[r2SCAN meta-GGA] Ba₃FeSn₂O₉ [P3̄m1], under an applied pressure of 5 GPa: cell volume per atom = 13.1 Å^3/atom
[r2SCAN meta-GGA] AuCd-type NbPt: cell volume per atom = 16.2 Å^3/atom
[r2SCAN meta-GGA] CoNiSi [Pnma]: cell volume per atom = 10.5 Å^3/atom
[r2SCAN meta-GGA] Hf6MoCo5 [Immm]: cell volume per atom = 16.1 Å^3/atom
[DFT (PBEsol)] FeMnPtPd₂Ni₃ [Pm], under an applied pressure of 3 GPa: cell volume per atom = 12.5 Å^3/atom
[rev-vdW-DF2] S [P42/mnm], at 4 GPa: cell volume per atom = 19.7 Å^3/atom; vs observed: S (Fddd) at ambient pressure: volume 25.78 Å³/atom (diffraction)
[revTPSS] BaZn2As2 [P-3m1], +2% biaxial strain in the (0001) plane: cell volume per atom = 24.3 Å^3/atom; vs observed: unstrained BaZn2As2 (Pnma): volume 23.19 Å³/atom (diffraction)
[PET-OMAD-S (machine-learned potential)] Cd2HgMg2S4Se [C2], C2 order with 56% unlike pairs: cell volume per atom = 19.6 Å^3/atom
[DFT (PBEsol)] Ba₂Hg₂AsSbF₂ [P4mm]: cell volume per atom = 23.7 Å^3/atom
[r²SCAN+rVV10] BaNiGe₂ [Cmcm]: cell volume per atom = 21.4 Å^3/atom
[EAM (force field)] PtCu₃Al₆ [P3m1]: cell volume per atom = 16.0 Å^3/atom
[HSE06 hybrid DFT] Sr₂Ti₃O₈ [C2/m]: cell volume per atom = 13.3 Å^3/atom